DFT results

rhombohedral In₆WO₁₂ (space group R3̄, No. 148) (ε_biax = +1.5% in the (0001) plane, all other strains zero) was studied in HSE06@PBE, where its computed band gap equals 3.44 eV.

rhombohedral PbZrO₃ (space group R3m, No. 160) was studied in DFT (PBEsol), where its energy relative to the Pm-3m structure equals -57.57 meV/atom.

Within DFT (PBEsol), orthorhombic TiVW₂N₂ (space group C222₁, No. 20) is found to have a computed band gap of 0.00 eV.

tetragonal CuZn₂ScSe₄ (space group I4̄2m, No. 121) was studied in DFT (PBE), where its density equals 4.750 g/cm³, its mean distance to the nearest neighbour equals 2.481 Å, its lattice constant a equals 5.735 Å, its lattice constant c equals 11.80 Å and its mean distance from the Sc site to its 4 nearest neighbours equals 2.593 Å.

Li2PbSrH6 (space group P4/mmm) was studied in HSE06@PBE, where its computed band gap equals 1.03 eV.

NaLiNbO2 (space group P3m1) (at 10 GPa) was studied in DFT (PBE), where its computed band gap equals 0.00 eV.

Al4P2AsSb (space group Cm) (+1.5% uniaxial strain along [010]) was studied in DFT (PBE), where its longest distance from Sb to its first shell of neighbours equals 2.660 Å and its mean transverse strain equals -0.366 %.

CsCl-type ZnAg was studied in MACE-MPA-0 (machine-learned potential), where its shear modulus (Hill average) equals 19.88 GPa, its Young's modulus (Hill average) equals 55.44 GPa, its elastic constant C11 equals 92.99 GPa, its elastic constant C12 equals 84.50 GPa, its elastic constant C44 equals 47.83 GPa and its Poisson's ratio (Hill average) equals 0.394. Experimentally, it has a C11 of 101.9 GPa (ultrasonic pulse-echo data of Matsuo 1980) and a C44 of 54.8 GPa (ultrasonic pulse-echo data of Matsuo 1980).

rhombohedral Sc₂FeBiO₆ (space group R3, No. 146) was studied in MACE-MPA-0 (machine-learned potential), where its lowest optical phonon at the zone centre (negative if imaginary) equals 113.5 cm⁻¹.

Rb3MnF6 (space group I4/mmm) was studied in PET-OMat-S (machine-learned potential), where its lowest optical phonon at the zone centre (negative if imaginary) equals -96.49 cm⁻¹.

ThCr2Si2-type LaCo₂Si₂ was studied in DFT (PBE), where its density equals 6.447 g/cm³, its mean distance to the nearest neighbour equals 2.464 Å, its lattice constant a equals 3.975 Å, its lattice constant c equals 10.20 Å and its mean distance from the Co site to its 4 nearest neighbours equals 2.295 Å. As measured, LaCo2Si2 (I4/mmm) has a = 4.018, c = 10.08 Å (diffraction).

orthorhombic SnPbZrNbO₆ (space group Imm2, No. 44) (uniaxial strain ∥ [100]: -1.5%) was studied in SevenNet-l3i5 (machine-learned potential), where its energy relative to the unstrained cell equals 1.209 meV/atom and its uniaxial stress, positive in tension equals -1.747 GPa.

Within DFT (PBE), orthorhombic MgGaAlO₄ (space group Imma, No. 74) (ε_biax = +2% in the (001) plane) is found to have a longest distance from Al to its first shell of neighbours of 1.981 Å and a strain normal to the (001) plane of -2.310 %.

Within CHGNet 0.3.0 (machine-learned potential), L12 LaPd3 (space group Pm-3m) is found to have a volume of 18.9 Å³ per atom. Measurements on it find a volume of 18.85 Å³/atom (diffraction).

trigonal Pb₂GeSn (space group P3m1, No. 156) (2 GPa) was studied in DFT (LDA), where its volume equals 32.5 Å³ per atom.

Within MACE-MPA-0 (machine-learned potential), tetragonal Cs₂Sn₂Cl₃I₃ (space group P4̄m2, No. 115) is found to have a formation energy of -1.30 eV per atom.